formula; space group; system; theory; remark; result; experimental value
Pt2AgGa2; No. 164; on the lattice of Pt2ZnGa2; PET-OMat-S (machine-learned potential); without LO-TO splitting; maximum zone-center phonon frequency (no LO-TO splitting) 208 cm-1; -
ZrSn2S5Se; P3m1; +1.6% biaxial strain in the (0001) plane; HSE06+D3(BJ); -; lowest zone-centre optic mode frequency (negative when imaginary) 27.09 cm-1; -
Cd5MgSTe5; No. 156; -; TM; -; m_h* (harmonic average over directions) 0.279 m_e; -
YScIn6; No. 123; -; revTPSS; -; atomic volume 23.2 Å³/atom; -
AgBiF4; P4/mmm; -; PBEsol+D4; -; static dielectric constant κ 27.9; -
AlSn3Cu2; No. 42; -; PET-OMat-S (machine-learned potential); -; formation energy from the elements 0.04 eV per atom; -
B3PAsSb; No. 156; at 2 GPa; N12; -; lowest zone-centre optic mode frequency (negative when imaginary) 104.5 cm-1; -
TiAl2Si; No. 119; -; PBEsol; doubtful; electron-phonon resistivity at 300 K 35.9 μΩ cm; -
CaLaNi2Si4; No. 38; +1% biaxial strain in the (100) plane; r2SCAN; -; atomic volume 17.6 Å³/atom; -
Mo3Pt2Cu3; P-4m2; -; r2SCAN; -; density of states N(E) averaged over approximately E_F ± 0.2 eV 0.590 states/eV per atom; -
HP3-SiS2; -; -3% uniaxial strain along [001]; PET-MAD-S 1.6 (machine-learned potential); -; atomic volume 22.3 Å³/atom; unstrained SiS2 (I-42d): volume 21.34 Å³/atom (diffraction)
In5Ga2Sb3As4; No. 160; -2.4% uniaxial strain along [0001]; PBEsol; -; "strain energy E_s 4.434 meV/atom; longitudinal stress in uniaxial tension (+) or compression (−) -2.002 GPa"; -
Pd2AuCu2; C2/m; -; PBEsol; -; formation energy from the elements -0.10 eV per atom; -
Y2Pt3Cu; No. 166; -; MACE-MPA-0 (machine-learned potential); -; bulk modulus K 138 GPa; -
Cu3Ge; No. 139; -; r2SCAN; -; formation energy from the elements 0.04 eV per atom; -
NaGaI4; No. 82; -; MACE-MPA-0 (machine-learned potential); -; atomic volume 50.2 Å³/atom; -